Computed values

At the PET-OMat-S (machine-learned potential) level, Ir2BaB2 in I4/mmm, tetragonal shows an energy of formation of -0.49 eV/atom.

At the GGA-PBEsol level, HgZnCd4Se5Te in Cm, monoclinic (uniaxial strain ε = +3% along [001]) shows an energy relative to the unstrained cell of 3.021 meV/atom and a uniaxial stress, positive in tension of 1.223 GPa.

At the MACE-MPA-0 (machine-learned potential) level, Au3InSbBi in P21/m, monoclinic shows an energy of formation of -0.08 eV/atom.

At the r²SCAN level, Ga4Ir2Mn in R-3m, rhombohedral shows a transverse speed of sound in a polycrystal of 2.251 km/s and an elastic Debye temperature of 304.4 K.

According to GGA-PBEsol, Cr2TaB4 in Immm, orthorhombic (fixed VCr2B4 cell) has a computed band gap of 0.00 eV.

According to PET-OMAD-S (machine-learned potential), GaAuSe2 in R-3m, rhombohedral has a bulk modulus of 60 GPa.

According to LAK, Cu2GaAlSe4 in Aem2 has a computed band gap of 0.39 eV. When CuAl0.5Ga0.5Se2 (alloy) is measured, the band gap is 2.21 eV (single crystal, 10 K, from A exciton series, wavelength-modulated reflectivity).

According to HSE06+D3(BJ), LiO2I in P42/ncm, tetragonal has a computed smallest direct gap of 2.064 eV.

According to HSE, In4Au2LuY in Amm2, orthorhombic has a density of states within about 0.2 eV of the Fermi level of 0.342 states/eV per atom.

According to SCAN, Bi2YbO4I in P4/mmm, tetragonal (remark: doubtful: it includes the strain energy of another functional's geometry) has an energy of formation of -1.72 eV/atom.

According to PET-OMat-S (machine-learned potential), Ni2IrCo3 in P2/m, monoclinic has a shear modulus (Hill average) of 103.9 GPa, a Young's modulus (Hill average) of 262.1 GPa, a Poisson's ratio (Hill average) of 0.262, a longitudinal speed of sound in a polycrystal of 5.263 km/s, a transverse speed of sound in a polycrystal of 2.990 km/s and an elastic Debye temperature of 437.3 K.

At the r²SCAN level, Ti4NbW3Cu4 in P-1 shows a volume of 14.8 Å³/atom.

According to r2SCAN+rVV10, Ir2Se3 in R-3m, rhombohedral has a volume of 20.0 Å³/atom.

According to r²SCAN, ordered Sc2P0.5As0.5Bi in P2/m, monoclinic (P2/m ordered phase, 46% dissimilar pairs) has a density of states within about 0.4 eV of the Fermi level of 0.258 states/eV per atom.

At the LAK level, GaAlO3 in C2/c, monoclinic shows a computed smallest direct gap of 4.175 eV. When GaAlO3 (alloy, R-3c) is measured, the band gap is 6.45 eV (film, XPS energy-loss onset).

According to r²SCAN, Ag6AsPO8 in R3 has a volume of 14.1 Å³/atom.

At the GGA-PBEsol level, Ag2LuNaCl6 in R3, rhombohedral (at 6 GPa) shows a volume of 21.2 Å³/atom.

At the r2SCAN+rVV10 level, Pb2HfMgO6 in F-43m, cubic shows an energy of formation of -1.90 eV/atom.

At the LDA+U level, Sr2CrTaO6 in P4/mbm (remark: not the ground state) shows a net moment of 0.30 μB/atom.

According to GGA-PBEsol, LuLaRb2Te4 in P2/m, monoclinic (remark: doubtful) has a mean electron mass of 0.45 m_e.

According to SevenNet-0 (machine-learned potential), Cr2Na2O7 in C2/m, monoclinic has a lowest optical phonon at the zone centre (negative if imaginary) of 68.05 cm⁻¹.

At the GGA-PBEsol level, Mo3Ti4 in Cm, monoclinic shows a lowest optical phonon at the zone centre (negative if imaginary) of 117.8 cm⁻¹.

According to LDA, CrB-type ScSi ((100) in-plane biaxial strain of +3%, no out-of-plane cell relaxation) has a density of states within about 0.2 eV of the Fermi level of 0.606 states/eV per atom and a mean Fermi velocity of 3.826 10⁵ m/s.

According to r2SCAN+rVV10, NbHf4Se5Te5 in P3m1, trigonal has a density of 7.457 g/cm³, a mean distance to the nearest neighbour of 2.724 Å, a lattice constant a of 3.807 Å, a lattice constant c of 32.64 Å and a mean distance from the Nb site to its 6 nearest neighbours of 2.744 Å.

According to LDA, Cu5AuP in P4/mmm, tetragonal has a density of states within about 0.2 eV of the Fermi level of 0.366 states/eV per atom.

According to vdW-DF, AgCa2LiCl6 in R3, rhombohedral (at 0.5 GPa) has a volume of 26.1 Å³/atom.

According to HSE, Zn2LaBiO6 in R-3 (+5.4% shear strain between [11-20] and [1-100]) has a mean electron mass of 0.45 m_e.

At the MACE-MPA-0 (machine-learned potential) level, SnPd2 in Cmc21, orthorhombic shows a bulk modulus of 110 GPa.

According to r²SCAN, Co2Mn13 in C2/m, monoclinic (at 7.5 GPa) (remark: doubtful) has a density of states within about 0.4 eV of the Fermi level of 0.752 states/eV per atom, a spin polarisation near the Fermi level of -15.69 % and a largest spin moment on one atom of 3.633 μB.

At the r²SCAN level, Hf2OF5 in Immm, orthorhombic shows a density of states within about 0.2 eV of the Fermi level of 0.365 states/eV per atom.

At the AM05 level, W3Au in Pm-3n (-0.8% uniaxial strain along [111]) shows a computed band gap of 0.00 eV.

According to HSE, Pb2Nb2O7 in C2/m has a mean distance from the Pb site to its 6 nearest neighbours of 2.527 Å.